Calculated properties

formula, space group, case, theory, remark, result, experimental value
Mg2Ca2Si3Ge3, Pm, -, r²SCAN, -, average volume per atom 23.1 Å^3/atom, -
AlMn3, Fm-3m, -, r²SCAN, not the ground state; doubtful, softest optical mode frequency at q = 0 (negative if unstable) 210.7 cm⁻¹, -
InCuMg, F-43m, -, GGA-PBEsol, -, electronic DOS in a window of about ±0.2 eV centered on the Fermi energy 0.393 states/eV per atom; Fermi-surface average of vF 10.79 10⁵ m/s; GH 26.96 GPa; Hill Young's modulus EH 71.01 GPa; c11 105.2 GPa; c12 44.40 GPa, -
InGa2AlO6, R-3, -, GGA-PBEsol, -, softest optical mode frequency at q = 0 (negative if unstable) 112.9 cm⁻¹; mean clamped-ion dielectric constant 4.088; orientation-averaged phonon thermal conductivity at 300 K 7.472 W/m·K; lattice thermal conductivity perpendicular to the c axis at 300 K 7.899 W/m·K; directionally averaged lattice thermal conductivity at 300 K without isotope scattering 7.486 W/m·K; long-wavelength refractive index n∞ averaged over polarisation directions 2.022, -
SnCuSc, P6_3mc, -, GGA-PBEsol, doubtful, phonon-limited basal-plane resistivity at 300 K 14.97 μΩ-cm; phonon-induced electrical resistivity in the c direction at 300 K 40.94 μΩ-cm; dimensionless electron–phonon coupling λel-ph 0.070; electron mean free path at 300 K 27.75 nm, -
Zn6ZrMg2, P6/mmm, -, GGA-PBEsol, -, average volume per atom 16.3 Å^3/atom, -
HfMnSb2, P-3m1, -, PBEsol+SOC, -, net magnetic moment μ 0.97 Bohr magnetons per atom, -
B2 FeCo, -, -, r²SCAN, -, net magnetic moment μ 2.41 Bohr magnetons per atom, "saturation moment per atom 2.35 μB (CsCl type (B2), atomically ordered)"
GaNiRu2, P4/mmm, -, GGA-PBEsol, -, elastic Debye temperature θD 457.6 K, -
wolframite-type MoNiO4, -, -, HSE, not the ground state, net magnetic moment μ 0.33 Bohr magnetons per atom, -
open-framework Si (Si24), Cmcm, -0.5% biaxial strain in the (010) plane, DD-r2SCANH, -, calculated band gap 1.09 eV, "unstrained Si (orthorhombic o-Si24 (CAS zeolite type), Cmcm): band gap 1.3 eV (quasidirect, approximate)"
cristobalite-type AlPO4, I-4, -3% biaxial strain in the (001) plane, MS-PBEl, -, average volume per atom 15.5 Å^3/atom, unstrained AlPO4 (P3121): volume 12.86 Å³/atom (diffraction)
SnBa5S6, C2/m, -, WC, doubtful, electron band mass 0.42 m_0, -
HfO2, P42/nmc, +5.4% shear strain between [001] and [110], M06-2X, -, calculated minimum vertical band gap 9.445 eV, "unstrained HfO2 (monoclinic, P21/c): smallest direct gap 5.61 eV (powder, 300 K, diffuse reflectance)"
Mg2SrH6, P-31m, -0.75% biaxial strain in the (11-20) plane, PET-MAD-S 1.6 (machine-learned potential), -, softest optical mode frequency at q = 0 (negative if unstable) 80.56 cm⁻¹, -
SnSi3CGe3, Pmm2, -, PET-MAD-S 1.6 (machine-learned potential), -, average volume per atom 19.7 Å^3/atom, -
AuAg3Pd4Sc4, Imm2, -, GGA-PBEsol, -, average volume per atom 17.1 Å^3/atom, -
CoAuSn, I4/mmm, -, GGA-PBEsol, -, average volume per atom 16.7 Å^3/atom, -
Cd3SbBr2Cl, Pm, -, r²SCAN, -, formation energy per atom -0.79 eV atom⁻¹, -
GaNaSe2, I-42d, -, GGA-PBEsol, -, average volume per atom 26.1 Å^3/atom, -
W6B3C, Amm2, -, HSE, -, softest optical mode frequency at q = 0 (negative if unstable) 63.84 cm⁻¹, -
Au2Pt4CdMg5, I4/mmm, at 15 GPa, HSEsol, -, average volume per atom 14.6 Å^3/atom, -
BeCd3Te4, I-42m, -, r²SCAN, -, average volume per atom 31.6 Å^3/atom, -
SrHfF6, Fm-3m, started as Fm-3m, MS0, -, average volume per atom 21.4 Å^3/atom, "SrHfF6 (P21/c): volume 15.94 Å³/atom (293 K, diffraction)"